formula & space group & case & functional & remark & result & experimental value \\
\hline
MnRu2In3 & P4/mmm & - & PET-OMat-S (machine-learned potential) & - & modulus of rigidity (Hill average) 51.53 GPa; Young's modulus (Voigt–Reuss–Hill average) 134.4 GPa; elastic stiffness coefficient c11 149.6 GPa; elastic stiffness coefficient c12 88.94 GPa; elastic stiffness coefficient c13 96.48 GPa; elastic stiffness coefficient c33 173.7 GPa & - \\
ordered SnS0.5Te1.5 & P-3m1 & - & DFT-LDA & doubtful: it includes the strain energy of another functional's geometry & heat of formation -0.16 eV/atom & - \\
84R-SiC & - & - & DFT-LDA & - & calculated bandgap energy 2.00 eV & SiC (8-layer polytype, P63mc): band gap = 2.8 eV (optical) \\
BiPd2SbAs2 & P2_1 & - & PET-OMat-S (machine-learned potential) & - & heat of formation -0.26 eV/atom & - \\
Rn & Im-3m & at 6 GPa & DFT-LDA & - & calculated minimum direct band gap 4.319 eV & - \\
Kr & Im-3m & - & HSE06+D3 & - & density ρ 2.512 g/cc; mean NN distance 4.159 Å; unit-cell edge length a 4.803 Å; minimum Kr–neighbor distance d_min 4.159 Å & Kr (fcc, Fm-3m): density = 3000 kg/m³ \\
Ni3AgSn2Sb & Cm & - & r²SCAN & - & heat of formation -0.06 eV/atom & - \\
C4F12O5Sb2 & C2/c & at 4 GPa & r2SCAN+D3(BJ) & - & cell volume per atom 11.5 Å^3/atom & C4F12O5Sb2 (C2/c) at ambient pressure: volume = 14.76 Å³/atom (diffraction) \\
ordered HfS0.5Se1.5 & P3m1 & - & PET-OMat-S+D3(BJ) (machine-learned potential) & - & cell volume per atom 23.6 Å^3/atom & - \\
Ta2BaO6 & C2/m & - & MACE-MPA-0 (machine-learned potential) & - & modulus of rigidity (Hill average) 43.86 GPa; Young's modulus (Voigt–Reuss–Hill average) 112.5 GPa; Poisson's ratio (Voigt–Reuss–Hill average) 0.282; longitudinal wave speed c_L in a polycrystal 4.612 km s⁻¹; transverse sound velocity v_t of the polycrystalline aggregate 2.539 km s⁻¹; Debye temperature from elastic wave velocities 333.4 K & - \\
ZnGeS3 & R-3 & - & r²SCAN & - & heat of formation -0.44 eV/atom & - \\
GaHgIr2 & Fm-3m & - & PET-MAD-S 1.6 (machine-learned potential) & - & longitudinal wave speed c_L in a polycrystal 3.482 km s⁻¹; transverse sound velocity v_t of the polycrystalline aggregate 0.747 km s⁻¹; Debye temperature from elastic wave velocities 101.6 K & - \\
HgBaAsF & P4/nmm & - & PET-MAD-S 1.6 (machine-learned potential) & - & heat of formation -1.90 eV/atom & - \\
CaSbO3 & C2/m & - & GGA-PBEsol & - & B_0 141 GPa & - \\
ordered ZrS1.5Se0.5 & Fmm2 & - & HSE06+D3(BJ) & - & heat of formation -1.52 eV/atom & - \\
Ni3Co2Si10 & Immm & -1.2% biaxial strain in the (001) plane & GGA-PBEsol & - & cell volume per atom 12.5 Å^3/atom & - \\
SrTaNO2 & Pmc21 & +2% uniaxial strain along [010], other dimensions held & GGA-PBEsol & doubtful & hole effective mass (harmonic mean over directions) 0.679 m₀ & - \\
K5PtAuO2 & P4/mmm & - & r²SCAN & - & modulus of rigidity (Hill average) 13.53 GPa; Young's modulus (Voigt–Reuss–Hill average) 34.54 GPa; elastic stiffness coefficient c11 53.11 GPa; elastic stiffness coefficient c12 6.10 GPa; elastic stiffness coefficient c13 9.30 GPa; elastic stiffness coefficient c33 81.16 GPa & - \\
AlRuHf4C2 & P-6m2 & - & PBEsol+DMFT & - & largest paramagnetic-state d-shell local moment at long times 0.145 Bohr magnetons; largest instantaneous d-shell magnetic moment 1.490 Bohr magnetons; quasi-particle mass in units of the bare band mass 1.089 & - \\
Zr2N2Te & Immm & +3% biaxial strain in the (001) plane & HSE & - & unit-cell edge length a 3.842 Å; unit-cell parameter b 4.222 Å; c lattice constant 12.42 Å; density ρ 5.572 g/cc; mean NN distance 2.340 Å; shortest Te–X distance (X in the first shell) 3.008 Å & - \\
CoTi2Te4 & C2/m & - & optB88-vdW & - & electronic density of states near the Fermi level (within about 0.2 eV) 0.779 states/eV per atom & - \\
Ti5C4N & Immm & +2.25% biaxial strain in the (010) plane, other dimensions held & GGA-PBEsol & - & electronic density of states near the Fermi level (within about 0.2 eV) 0.212 states/eV per atom; energy relative to the unstrained structure 19.72 meV/atom; mean in-plane stress σ_∥ (positive = tensile) 13.71 GPa & - \\
MgSe2 & Pa-3 & on the lattice of MgTe2 & PBEsol+SOC & - & hole effective mass (harmonic mean over directions) 0.950 m₀ & - \\
Ni3Pt4Ir2Fe3 & P2/m & - & PET-OMat-S (machine-learned potential) & without LO-TO splitting & highest optical phonon frequency at Γ 238 1/cm & - \\
InGa5BP7 & R3m & - & r²SCAN & doubtful: the gap is so narrow that the bands may be inverted & electron effective mass m* 0.22 m₀ & - \\
Mn4Cr3 & I4/mmm & - & r²SCAN & - & cell volume per atom 10.8 Å^3/atom & - \\
CO2 & P4_2/mnm & at 6 GPa & HSE & - & calculated bandgap energy 8.47 eV & - \\
MnTaSe5 & P2_1/m & +0.75% uniaxial strain along [010] & HSE12s & not the ground state & calculated bandgap energy 0.00 eV & - \\
FeHfBC & P4/nmm & - & GGA-PBEsol & not the ground state & magnetic moment per atom 0.30 Bohr magnetons per atom & - \\
Hf2Pt2GaBi & P-4m2 & - & GW (G₀W₀@HSE06) & - & calculated minimum direct band gap 0.808 eV & - \\
SrPdPb3 & I4mm & - & HSE & - & cell volume per atom 29.2 Å^3/atom & - \\
beta-Mn2V2O7 & C2/m & -0.8% biaxial strain in the (001) plane & GAM & - & cell volume per atom 13.4 Å^3/atom & unstrained Mn2V2O7 (C2/m): volume = 12.85 Å³/atom (diffraction) \\